Calculated properties

Formula, Symmetry, lab value, Functional, Theoretical bandgap [eV]
skutterudite CoAs3, Im-3, "band gap = 0.25 eV (thermal gap, approximate)", HSE06, 0.63
B2MgO8Sn4, "P-4, #81", -, DD-RSH-CAM with spin-orbit coupling, 3.69
F5PdRb3, "Pnma, #62", -, HSE06, 3.93
Ba2H3NO5, "Amm2, #38", -, HSE06+D3, 4.49
CdCs2O2, "I4/mmm, #139", -, r²SCAN, 2.15
BrCs2F4Ga, "P4/mmm, #123", -, HSE06, 4.05
CsAgCl2, P4/nmm, "CsAgCl2 (Cmcm): band gap = 4.17 eV (powder, UV-vis absorption)", r²SCAN+rVV10, 2.88
CsF2O2Ta, "P4/mmm, #123", -, HSE06, 3.47
BF3O3Pb3, "P1, #1", -, r²SCAN, 3.35
Br2H2Th, "R-3m, #166", -, HSE06, 3.60
HgS5Sn2, "P21/m, #11", -, HSE06, 0.97
IrP3Si3, "P1, #1", "IrP3Si3 (Cm): smallest direct gap = 1.8 eV (powder, diffuse reflectance)", DD-r²SCANH with spin-orbit coupling, 1.38
SnSe, I4mm, "SnSe (orthorhombic Pnma layered): band gap = 0.86 eV (300 K, earlier reports)", r²SCAN+rVV10, 0.30
K2ScSe4Y, "P2/m, #10", -, HSE06, 2.47
dimagnesium silicate, "I4/mmm, #139", "Mg2SiO4 (forsterite, Pnma): band gap = 8.7 eV (300 K, normal-incidence specular reflectance)", HSE06, 5.50
Ga2N4SiZn, "Pmn21, #31", -, evGW0, 4.67